Simulation summary

Formula & Space group & System & experimental value & Theory & Remark & Result \\
\hline
trigonal Al$_{3}$As$_{2}$Sb & P3m1, No. 156 & in the Ga$_{3}$As$_{2}$Sb lattice & - & MACE-MPA-0 (machine-learned potential) & - & arithmetic mean of the Voigt and Reuss shear moduli 28.45 GPa; isotropic Young's modulus in the Voigt–Reuss–Hill (VRH) scheme 73.62 GPa; C11 101.8 GPa; C12 38.20 GPa; C13 35.25 GPa; C33 114.7 GPa \\
SiC & Imm2 & - & - & SCAN & - & N(E) within ~0.2 eV of E$_{F}$ 0.179 states/eV per atom \\
hexagonal InBNAs & P$\bar{6}$m2, No. 187 & - & - & PET-MAD-S 1.6+D3(BJ) (machine-learned potential) & - & arithmetic mean of the Voigt and Reuss shear moduli 33.76 GPa; isotropic Young's modulus in the Voigt–Reuss–Hill (VRH) scheme 86.98 GPa; C11 332.2 GPa; C12 166.1 GPa; C13 -1.88 GPa; C33 27.03 GPa \\
cubic BaCaSn$_{2}$O$_{6}$ & Fm$\bar{3}$m, No. 225 & - & - & rigid-ion Morse (force field) & - & atomic volume 13.5 Å^3/atom \\
monoclinic LiCaHSnO$_{4}$ & P2$_{1}$, No. 4 & - & - & PBEsol & - & electron band mass 0.44 m_0 \\
orthorhombic Al$_{3}$InP$_{4}$ & Amm2, No. 38 & +2.25% [100] uniaxial strain & - & HSE06@PBE & - & computed smallest valence-to-conduction band gap at the same k-point 2.245 eV \\
trigonal NbSiC$_{2}$ & P3m1, No. 156 & P3m1 ordered phase, 25% dissimilar pairs & - & PET-OMAD-S (machine-learned potential) & - & atomic volume 12.2 Å^3/atom \\
tetragonal PtPdAu$_{6}$ & P4/mmm, No. 123 & (001) biaxial strain, ε = +1.2% & - & PBE & - & N(E) within ~0.2 eV of E$_{F}$ 0.421 states/eV per atom; average of the two in-plane principal stresses (tension taken as positive) 0.511 GPa \\
rhombohedral ScIn$_{3}$O$_{6}$ & R3, No. 146 & - & - & LDA & - & lowest optical phonon frequency at Γ (imaginary shown as negative) 137.1 1/cm \\
hexagonal Ca$_{2}$SSe & P$\bar{6}$m2, No. 187 & - & - & PBEsol & - & atomic volume 29.1 Å^3/atom \\
monoclinic TiSi$_{2}$O$_{6}$ & C2, No. 5 & - & - & r2SCAN & - & formation energy -3.09 eV per atom \\
Ti2MnIr & P4/mmm & on the lattice of Ti2MnCo & - & PBE & doubtful & average v$_{F}$ 3.957 10⁵ m/s \\
rhombohedral InGaZnO$_{4}$ (indium gallium zinc oxide) & R3m, No. 160 & - & InGaZnO4 (amorphous): density = 5.9 g/cm³ (film, X-ray reflectivity) & PBE & - & unit-cell edge length a 3.356 Å; lattice parameter c 26.11 Å; mass per unit volume 6.140 g/cc; average nearest-neighbor distance ⟨d$_{NN}$⟩ 2.009 Å; shortest In nearest-neighbour distance 2.216 Å; longest In–neighbour distance in the first coordination sphere 2.220 Å \\
GeSb$_{2}$Se$_{2}$Te$_{2}$ & - & isolated sheet & - & rVV10 & - & computed smallest valence-to-conduction band gap at the same k-point 0.483 eV \\
tetragonal MgCl$_{2}$ (anhydrous magnesium chloride) & P$\bar{4}$m2, No. 115 & - & MgCl2 (P-3m1): volume = 22.68 Å³/atom (diffraction) & PET-OMat-S+D3(BJ) (machine-learned potential) & - & atomic volume 26.0 Å^3/atom \\
hexagonal NiCoIn & P6$_{3}$/mmc, No. 194 & - & - & PW91 & - & net magnetization 0.32 μB/atom \\
rhombohedral Al$_{5}$P$_{3}$As$_{2}$ & R3m, No. 160 & (0001) biaxial strain, ε$_{∥}$ = +4.5%, ε$_{⊥}$ = 0 & - & PET-MAD-S 1.6 (machine-learned potential) & - & ΔE vs. the undeformed cell 46.42 meV per atom; average of the two in-plane principal stresses (tension taken as positive) 7.031 GPa \\
In2GaB3N6 & Cm & - & - & PBEsol & - & electron band mass 0.33 m_0 \\
cubic VFeNi$_{6}$ & Fm$\bar{3}$m, No. 225 & - & - & PBEsol & - & net magnetization 0.61 μB/atom \\
Au3Al & Pm-3m & - & - & PBEsol & - & atomic volume 16.5 Å^3/atom \\
berlinite (aluminium orthophosphate) & - & in the GaPO$_{4}$ lattice & unstrained AlPO4 (P3221): electronic permittivity = 2.32 (in the basal plane, optical value quoted from Weber's handbook); unstrained AlPO4 (berlinite, P3121): refractive index = 1.524 (mean of ordinary and extraordinary indices, wavelength not clearly stated) & PBEsol & - & lowest optical phonon frequency at Γ (imaginary shown as negative) 46.23 1/cm; average high-frequency dielectric constant 2.435; isotropically averaged refractive index n(λ → ∞) 1.560; birefringence (n$_{e}$ − n$_{o}$) 0.014 \\
α-MoO3 & Pnma & +2% uniaxial strain along [100] & MoO3 (orthorhombic layered alpha, Pnma): a = 3.958, b = 13.864, c = 3.698 Å (powder XRD, on the paper's own axes); unstrained MoO3 (orthorhombic, Pnma): density = 4.71 g/cm³ & rev-vdW-DF2 & - & unit-cell edge length a 14.42 Å; lattice constant b 3.697 Å; lattice parameter c 3.896 Å; mass per unit volume 4.604 g/cc; average nearest-neighbor distance ⟨d$_{NN}$⟩ 1.770 Å; shortest Mo nearest-neighbour distance 1.684 Å \\
dolomite-type SrB$_{2}$SnO$_{6}$ & - & (0001) biaxial strain, ε = +2% & - & PBE & - & ΔE vs. the undeformed cell 6.489 meV per atom; average of the two in-plane principal stresses (tension taken as positive) 4.403 GPa \\
trigonal CdZn$_{2}$S$_{2}$Se & P3m1, No. 156 & (0001) biaxial strain, ε$_{∥}$ = +2.4%, ε$_{⊥}$ = 0 & - & HSE06@PBE & - & computed E$_{gap}$ 1.60 eV \\
diamond cubic elemental tin & - & - & Sn (diamond cubic (alpha-Sn), Fd-3m): highest zone-centre phonon = 198 cm⁻¹ (film, 300 K, Raman spectroscopy) & PBEsol & without LO-TO splitting & highest-frequency Γ mode without LO–TO splitting 181 1/cm \\
monoclinic BaNiFeF$_{7}$ & C2, No. 5 & - & - & PBE+U & - & unit-cell edge length a 10.94 Å; lattice constant b 10.02 Å; lattice parameter c 5.616 Å; cell angle beta (conventional cell) 117.6 ° \\
monoclinic Ge$_{2}$SiN$_{4}$ & Cc, No. 9 & (100) biaxial strain, ε = +3% & - & HSE06@PBE & - & computed smallest valence-to-conduction band gap at the same k-point 3.643 eV \\
In2O3 & P-3m1 & - & - & r2SCAN+D4 & - & energy difference ΔE with respect to the Ia$\bar{3}$ phase 164.3 meV per atom \\
NbFeCoSi & F-43m & - & - & PBEsol & - & net magnetization 0.49 μB/atom \\
trigonal MgCdTe$_{2}$ & P3m1, No. 156 & shear strain of +4.5% between the [1$\bar{1}$00] and [0001] directions & - & HSE06@PBE & - & computed smallest valence-to-conduction band gap at the same k-point 1.909 eV \\
orthorhombic PbAs$_{2}$S$_{4}$ & Pnma, No. 62 & (010) biaxial strain, ε$_{∥}$ = +1.5%, ε$_{⊥}$ = 0 & - & LDA & - & computed E$_{gap}$ 0.75 eV \\
monoclinic InVN$_{2}$Cl$_{2}$ & Cm, No. 8 & (100) biaxial strain, ε = -2% & - & LDA & - & computed smallest valence-to-conduction band gap at the same k-point 1.298 eV \\